DFT results

Ga<sub>2</sub>O<sub>3</sub> (space group No. 148) was studied in AM05, where its volume equals 10.2 Å³/atom. In experiments on Ga2O3 (C2/m), the volume is 10.44 Å³/atom (273 K, diffraction).
Within PET-MAD-S 1.6 (machine-learned potential), macedonite (O<sub>3</sub>PbTi) (+0.8% biaxial strain in the (001) plane) is found to have a volume of 13.0 Å³/atom. Experimentally, unstrained O3PbTi (P4mm) has a volume of 12.66 Å³/atom (90 K, diffraction).
Within PBE+D4, Cu<sub>2</sub>GaInO<sub>4</sub> (space group No. 164) (-2.4% biaxial strain in the (0001) plane) is found to have a volume of 12.0 Å³/atom.
Co2RhNiP2 (space group P-62m) (+2% uniaxial strain along [0001]) was studied in PBE, where its volume equals 11.7 Å³/atom.